Computed values

At the optB88-vdW level, 3R-MoSSe (R3m) (-2% isotropic strain within the (0001) plane) shows a lowest optical phonon at the zone centre (negative if imaginary) of 200.2 cm⁻¹.

At the CHGNet 0.3.0 (machine-learned potential) level, δ-WN (P-6m2) shows a lowest optical phonon at the zone centre (negative if imaginary) of 227.7 cm⁻¹.

According to DFT (PBE), Ti2CO6 (C222) has a lowest optical phonon at the zone centre (negative if imaginary) of -64.02 cm⁻¹ and a mean electronic relative permittivity of 3.763.

According to DFT (PBE), a freestanding sheet of FeSe (+1.6% in-plane biaxial strain) (remark: doubtful) has a lowest optical phonon at the zone centre (negative if imaginary) of 148.2 cm⁻¹.

According to DFT (PBEsol), tetragonal ZrW2N3 (I4/mmm) has a lowest optical phonon at the zone centre (negative if imaginary) of -104.2 cm⁻¹.

At the MACE-MPA-0 (machine-learned potential) level, monoclinic PdCo3Ge2Si2 (Pm) shows a lowest optical phonon at the zone centre (negative if imaginary) of 115.0 cm⁻¹.

At the DFT (PBE) level, CsCl-type LaMg (-1% isotropic strain within the (110) plane) shows a lowest optical phonon at the zone centre (negative if imaginary) of 192.6 cm⁻¹.

According to DFT (PBEsol), tetragonal RbYTiO4 (I4mm) (with the lattice vectors of RbLaTiO4) has a lowest optical phonon at the zone centre (negative if imaginary) of -161.1 cm⁻¹ and a mean electronic relative permittivity of 4.083.

According to REBO (force field), a sheet of MoS2 (+1.6% biaxial strain in its plane) has a lowest optical phonon at the zone centre (negative if imaginary) of 281.4 cm⁻¹.

According to DFT (PBEsol), trigonal InGaAlSb3 (P3m1) has a lowest optical phonon at the zone centre (negative if imaginary) of 24.91 cm⁻¹.

According to DFT (PBE), trigonal Ga3PAs2 (P3m1) (+1% isotropic strain within the (0001) plane) has a lowest optical phonon at the zone centre (negative if imaginary) of 56.44 cm⁻¹.

At the DFT (PBEsol) level, a freestanding sheet of GeSe shows a lowest optical phonon at the zone centre (negative if imaginary) of 70.45 cm⁻¹.

At the DFT (PBEsol) level, orthorhombic ordered Mg0.2Cd0.2Hg0.6S (Imm2) shows a lowest optical phonon at the zone centre (negative if imaginary) of 24.48 cm⁻¹.

According to DFT (PBE), tetragonal ordered Hf0.5Zr0.5O2 (P-4m2) (uniaxially strained by -0.8% along [110]) has a lowest optical phonon at the zone centre (negative if imaginary) of 60.85 cm⁻¹, a mean electronic relative permittivity of 5.253 and a long-wavelength refractive index (mean over directions) of 2.292.

At the DFT-LDA level, AsI3 (R-3) (at 1 GPa) shows a lowest optical phonon at the zone centre (negative if imaginary) of 47.30 cm⁻¹.

At the MACE-MPA-0 (machine-learned potential) level, SrPbO3 (Pm-3m) shows a lowest optical phonon at the zone centre (negative if imaginary) of -90.65 cm⁻¹.

According to SevenNet-0 (machine-learned potential), trigonal CaCd2As2 (P-3m1) has a lowest optical phonon at the zone centre (negative if imaginary) of 56.78 cm⁻¹.

According to PET-OMAD-S (machine-learned potential), rhombohedral La2NiZnS6 (R-3) has a lowest optical phonon at the zone centre (negative if imaginary) of 53.78 cm⁻¹.

According to DFT (PBEsol), tetragonal LiInSe2 (P-4m2) has a lowest optical phonon at the zone centre (negative if imaginary) of 57.85 cm⁻¹.

At the DFT (PBEsol) level, tetragonal Zr2Ga (I4/mcm) (with the lattice vectors of Zr2Ni) shows a lowest optical phonon at the zone centre (negative if imaginary) of 103.7 cm⁻¹.

According to r2SCAN meta-GGA, β-Si3N4 ((0001) plane strained biaxially by -2.4%, remaining dimensions unchanged) has a lowest optical phonon at the zone centre (negative if imaginary) of 167.4 cm⁻¹ and a mean electronic relative permittivity of 3.960. In the lab, unstrained Si3N4 (P63/m) shows an electronic permittivity of 4.

At the PBE+D3(BJ) level, CdI2-type HfSe2 (-1.5% isotropic strain within the (0001) plane) shows a lowest optical phonon at the zone centre (negative if imaginary) of 98.70 cm⁻¹.

According to PET-OMat-S (machine-learned potential), orthorhombic TiSiO4 (Cmmm) (-0.5% isotropic strain within the (001) plane) has a lowest optical phonon at the zone centre (negative if imaginary) of 94.89 cm⁻¹.

According to DFT (PBE), rhombohedral InGaO3 (R3c) has a lowest optical phonon at the zone centre (negative if imaginary) of 127.5 cm⁻¹.

According to PET-MAD-S 1.6 (machine-learned potential), SnHfO4 (Cmmm) (on the lattice of SnGeO4) has a lowest optical phonon at the zone centre (negative if imaginary) of -170.9 cm⁻¹.

At the MACE-MPA-0 (machine-learned potential) level, monoclinic Co4TaZrSi4 (C2/m) shows a lowest optical phonon at the zone centre (negative if imaginary) of 56.16 cm⁻¹.

According to PET-OMat-S (machine-learned potential), TaTiO4 (Pmmm) has a lowest optical phonon at the zone centre (negative if imaginary) of -136.2 cm⁻¹.

At the PET-OMAD-S (machine-learned potential) level, Sn3Ge3N8 (C2) shows a lowest optical phonon at the zone centre (negative if imaginary) of 74.77 cm⁻¹.

At the DFT-LDA level, BaHF (F-43m) shows a lowest optical phonon at the zone centre (negative if imaginary) of 196.8 cm⁻¹, a mean electronic relative permittivity of 3.031, a long-wavelength refractive index (mean over directions) of 1.741 and a birefringence (extraordinary less ordinary index) of 0.000.

According to DFT (PBEsol), hexagonal WC (P-6m2) has a lowest optical phonon at the zone centre (negative if imaginary) of 590.2 cm⁻¹.

At the DFT-LDA level, cubic Ba2SbTaO6 (Fm-3m) (remark: doubtful) shows a lowest optical phonon at the zone centre (negative if imaginary) of -124.0 cm⁻¹.

At the GFN1-xTB (tight binding) level, monoclinic InGa5PAs5 (Cm) shows a lowest optical phonon at the zone centre (negative if imaginary) of 34.47 cm⁻¹.